First-principles data

cubic Mo4ScTa (#216) / PET-MAD-S 1.6 (machine-learned potential) (remark: without LO-TO splitting) / highest optical phonon frequency at Γ: 381 cm⁻¹
wurtzite AlSb / r2SCAN meta-GGA / enthalpy of formation: -0.26 eV per atom; vs observed: AlSb (F-43m): formation enthalpy -50.4 kJ/mol